Calculated properties

Ga1 Li2 Pd1 (F-43m) by PET-OMAD-S (machine-learned potential) → V/N 13.6 A^3/atom
Ta (Im-3m) by DFT-r2SCAN → V/N 18.2 A^3/atom; vs expt.: volume 18.06 Å³/atom (diffraction)